crystal; symmetry; system; theory; mean atomic volume [Å3/atom]; experiment
Ti2HgC2; P4mm; -; MACE-MPA-0 (machine-learned potential); 16.6; -
Rb6Cl5Br; Cmmm; -; PET-OMAD-S (machine-learned potential); 30.1; -
W3Hf5Si6Ge2; Pmm2; ε_[010] = +1.2%, uniaxial; PET-OMAD-S (machine-learned potential); 16.6; -
2H-WSSe; P63mc; -; PBE+D3(BJ); 18.5; -
HfZr2NbN4; R3m; -; PBEsol; 11.3; -
Heusler TbAu2In; -; -; PBEsol; 20.5; volume = 20.65 Å³/atom (diffraction)
SnGe; F-43m; -; PBE; 30.5; -
As; Cmce; -; PBE+D3(BJ); 21.7; volume = 22.13 Å³/atom (diffraction)